Calculated properties

With PBE+D3(BJ), we obtain for Al4Se3S in P3m1 a calculated band gap of 1.22 eV. With HSE06@PBE, we obtain for cubic perovskite sodium tantalate a calculated band gap of 4.14 eV. In the lab, NaTaO3 (perovskite, Pnma) shows a band gap of 4.0 eV (powder, diffuse reflectance). With GGA-PBE, we obtain for hcp Li in P63/mmc (+2% uniaxial strain along [11-20]) a calculated band gap of 0.00 eV. Experimentally, unstrained Li (phase not stated) has a band gap of 0 eV (a metal, no gap). Calculations on ordered W$_{0.75}$Mo$_{0.25}$O$_3$ in Pmm2, #25 (uniaxial strain ∥ [010]: -1.2%) with GGA-PBEsol yield a calculated band gap of 0.17 eV.